Simulation summary

* NiWO4 [P2/c]: DFT (r2SCAN) a-axis lattice constant 4.586 Å, unit cell dimension b 5.663 Å, c-axis length 4.920 Å, ρ 7.968 g/cm^3, mean nearest-neighbour (NN) spacing 1.883 Å, angle between the a and c axes of the conventional cell 90.06 degrees; vs experimental value: a = 4.6, b = 5.666, c = 4.912 Å (powder X-ray diffraction, on the paper's own axes)
* monoclinic Zr$_2$GeSiO$_8$ [#12]: SevenNet-l3i5 (machine-learned potential) mean atomic volume 11.1 Å³/atom
* trigonal NbZrGeO$_6$ [#156]: DFT (PBE) density of states N(E) averaged over approximately E$_F$ ± 0.2 eV 0.312 states/eV per atom
* trigonal Ti$_3$W$_3$Al$_2$C$_4$ [#164]: DFT (PBEsol) formation energy from the elements -0.54 eV atom⁻¹
* cubic YRh$_3$C [#221], uniaxial strain ε = -1.5% along [111]: DFT-LDA strain energy E$_s$ 2.208 meV atom⁻¹, longitudinal stress in uniaxial tension (+) or compression (−) -3.445 GPa
* rhombohedral Bi$_4$Se$_3$ [#166]: DFT (PBEsol) mean atomic volume 29.6 Å³/atom; vs experimental value: volume 30.08 Å³/atom (diffraction)
* Ag5CuSn2 [Pmm2]: PET-MAD-S 1.6 (machine-learned potential) formation energy from the elements 0.06 eV atom⁻¹
* Ba2CaWO6 [I4/m], -1.2% biaxial strain in the (110) plane: DFT (PBE) (remark: doubtful) effective mass of electrons 0.85 m_e
* monoclinic SnSiO$_4$ [#14]: DFT (r2SCAN) minimum distance from O to its nearest neighbors 1.737 Å, d$_{max}$ from O to its first coordination shell 2.084 Å
* rhombohedral Cr$_3$TiN [#166]: MACE-MPA-0 (machine-learned potential) (remark: doubtful) mean atomic volume 11.4 Å³/atom
* hexagonal cobalt disilicide [#191]: SevenNet-l3i5 (machine-learned potential) mean atomic volume 11.5 Å³/atom; vs experimental value: CoSi2 (Fm-3m): volume 12.87 Å³/atom (diffraction)
* Ba2AgInO4 [P4/mmm]: HSE06@PBE calculated energy gap 2.48 eV
* Sn2GeSi [Pm], -3% uniaxial strain along [001], other dimensions held: DFT (PBEsol) strain energy E$_s$ 9.497 meV atom⁻¹, longitudinal stress in uniaxial tension (+) or compression (−) -3.651 GPa
* tungsten disulfide, atomically thin sheet: DFT (PBEsol) a-axis lattice constant 3.146 Å, mean nearest-neighbour (NN) spacing 2.400 Å, thickness d from the bottommost to the topmost atom 3.136 Å
* rhombohedral Mg$_6$CdO$_7$ [#166], fixed Mg$_6$ZnO$_7$ cell: DFT (PBEsol) mean nearest-neighbour (NN) spacing 2.095 Å, Cd-site bond length averaged over the 6 nearest neighbours 2.280 Å
* Ni [Fm-3m]: SevenNet-0 (machine-learned potential) longitudinal wave speed c$_L$ in a polycrystal 6.094 km/s, polycrystalline transverse sound velocity 3.034 km/s, Θ$_D$ (elastic) 459.0 K; vs experimental value: longitudinal speed of sound 5.63 km/s (polycrystal, 293 K), transverse speed of sound 3 km/s (polycrystal, 295 K), Debye temperature 440 K (calorimetric)